Calculated properties

Crystal, Space group, System, lab value, Theory, Remark, Calculated band gap [eV]
Cd2ZnS2Se, Imm2, (010) in-plane biaxial strain of -1.6%, -, HSE06@PBE, -, 1.73
ordered Cs0.5Na0.5Cl, Cmcm, -, -, DFT (PBE), -, 4.67
ordered In0.5Al0.5N, P3m1, pressurized to 20 GPa, "In0.5Al0.5N (alloy, wurtzite, P63mc): optical gap = 2.56 eV (film, sputtered on sapphire, degenerate n-type 10^20-10^21 cm-3, Burstein-Moss shifted)", DFT (PBEsol), -, 1.17
cubic GeTe, Fm-3m, -, "GeTe (R3m): optical gap = 0.8 eV (crystalline, approximate absorption edge, probably Burstein-shifted above the true gap)", B3PW91, "doubtful: the step to a band edge, which was taken from another method's bands, may not hold here", 0.73
CsSn2Br5 (cesium tin bromide), I4/mcm, -, "band gap = 3.3 eV (powder, diffuse reflectance)", HSE06@PBE, -, 3.25
inverse Heusler Mn2CoSi, F-43m, -, -, DFT (r2SCAN), -, 0.00
ScGaO3 (scandium gallium oxide), P63/mmc, (11-20) in-plane biaxial strain of -2.4%, -, DFT (r2SCAN), -, 3.72
Hg6Si2O7, C2/m, -, -, HSE06@PBE, -, 2.08
Ba2GaPO6, Pmm2, constrained to the Ba2GaVO6 lattice, -, DFT (r2SCAN), -, 0.24
Ga4P2AsSb, Amm2, "+3% [100] uniaxial strain, lateral dimensions fixed", -, PBEsol+D3(BJ), doubtful: the gap is so narrow that the bands may be crossed or inverted, 0.03
SrTiO3 (strontium titanium oxide), P4/mbm, -, "SrTiO3 (Pm-3m): band gap = 3.26 eV (an indirect gap, at a low temperature, by optical absorption, on a single crystal)", GW (G0W0@PBE), -, 3.30
Ge2Si2C, R3m, -1% biaxial strain in the (0001) plane, -, DFT (PBEsol), -, 0.00
rutile GeO2, P42/mnm, -, "band gap = 4.68 eV (rutile, 10 K, optical absorption)", DFT (PBEsol), -, 1.57
trigonal Te, P3221, "+1.6% biaxial strain in the (0001) plane, other dimensions held", unstrained Te (P3121): band gap = 0.33 eV (0 K), DFT (r2SCAN), -, 0.39
ZrSnTe4 (zirconium tin telluride), P2/m, "+3% [001] uniaxial strain, lateral dimensions fixed", -, DFT (LDA), -, 0.00
GaB3SbAs3, R3m, -, -, HSE03, "doubtful: the step to a band edge, which was taken from another method's bands, may not hold here", 0.25
CdAuSb (cadmium gold antimonide), P4/nmm, pressurized to 2 GPa, -, vdW-DF-cx, -, 0.00
KBe2BO3F2, R32, -, optical gap = 8.43 eV (UV absorption edge), GW (G0W0@PBE), -, 9.27
Na3PaF8 (sodium protactinium fluoride), I4/mmm, +2.4% [001] uniaxial strain, -, r²SCANh, -, 6.02
ordered Mg0.75Zn0.25O, Cmmm, -, -, HSE06@PBE, -, 5.01
MoCoSi, P-62m, +1.5% uniaxial strain along [11-20], -, DFT (LDA), -, 0.00
BaGeMoO6, P312, -, -, HSE03, -, 2.70
tetragonal BaTiO3, -, -, "band gap = 3.1 eV (powder, diffuse reflectance)", GW (G0W0@PBE), -, 3.32
cubic Ag2O, -, (110) in-plane biaxial strain of +0.8%, unstrained Ag2O (Pn-3m): band gap = 1.2 eV (approximate value), hybrid DFT (HSE06), -, 1.20